Q: What does DFT-r2SCAN give for Fr2CuAgTiS4 (space group C222) (-1% uniaxial strain along [010]) (remark: without LO-TO splitting)?
A: The highest-frequency Γ mode without LO–TO splitting is 420 1/cm.

Task: estimate the MACE-MPA-0 (machine-learned potential) result for RuRh2Pt (space group P4/mmm) (remark: without LO-TO splitting).
Answer: highest-frequency Γ mode without LO–TO splitting 197 1/cm

Q: What does PET-OMat-S (machine-learned potential) give for Bi1 Hf1 Ti2 (space group P4/mmm) (in the unit cell of Ti2TaBi) (remark: without LO-TO splitting)?
A: The highest-frequency Γ mode without LO–TO splitting is 226 1/cm.

Task: estimate the DFT-r2SCAN result for Ti6InGa (space group P-6m2) (on the lattice of Ti6InBi) (remark: without LO-TO splitting).
Answer: highest-frequency Γ mode without LO–TO splitting 259 1/cm

Task: estimate the PET-OMAD-S+D3(BJ) (machine-learned potential) result for Ag3 Au1 S2 (space group R32) (remark: without LO-TO splitting).
Answer: highest-frequency Γ mode without LO–TO splitting 346 1/cm

Task: estimate the HISS result for delafossite CuGaO2 (space group R-3m) (remark: without LO-TO splitting).
Answer: highest-frequency Γ mode without LO–TO splitting 762 1/cm
Experiment gives CuGaO2 (R-3m) a highest zone-centre phonon of 729 cm⁻¹ (rhombohedral delafossite, Raman spectroscopy).

Q: What does MACE-MPA-0 (machine-learned potential) give for O4 Sr1 Zn3 (space group Pm-3m) (remark: without LO-TO splitting)?
A: The highest-frequency Γ mode without LO–TO splitting is 558 1/cm.

Task: estimate the SevenNet-0 (machine-learned potential) result for Mg1 O6 Sc2 Zr1 (space group R3) (remark: without LO-TO splitting).
Answer: highest-frequency Γ mode without LO–TO splitting 635 1/cm

Q: What does DFT-PBEsol give for Ge2 Pd3 Pt3 Si1 (space group Amm2) (remark: without LO-TO splitting)?
A: The highest-frequency Γ mode without LO–TO splitting is 351 1/cm.

Q: What does SevenNet-l3i5 (machine-learned potential) give for BaPtGa3 (space group I4mm) (remark: without LO-TO splitting)?
A: The highest-frequency Γ mode without LO–TO splitting is 155 1/cm.

Task: estimate the MACE-MPA-0 (machine-learned potential) result for Ba1 Se3 Zr1 (space group Cmmm) (remark: without LO-TO splitting).
Answer: highest-frequency Γ mode without LO–TO splitting 195 1/cm

Q: What does DFT-HSE06 give for Al1 As4 Ga1 In4 P2 (space group Cm) ((001) biaxial strain, ε = +1.5%) (remark: without LO-TO splitting)?
A: The highest-frequency Γ mode without LO–TO splitting is 348 1/cm.